compound; space group; method; result; experiment
BaGd2CuO5; Pnma; revPBE+D3; "a-axis lattice constant 12.271 angstrom; cell length b 5.720 angstrom; c-axis length 7.224 angstrom"; a = 12.321, b = 5.724, c = 7.226 Å (diffraction, on the paper's own axes)
alpha-Ta; -; vdW-DF3-opt2; bulk modulus B 205 GPa; bulk modulus 196.3 GPa
filled skutterudite CeFe4P12; Im-3, no. 204; GGA-PBE; mean atomic volume 13.9 A^3/atom; -
PbCrO4; P21/c, no. 14; vdW-DF-cx; bulk modulus B 50 GPa; bulk modulus 57 GPa (powder, 295 K, X-ray diffraction in a diamond cell)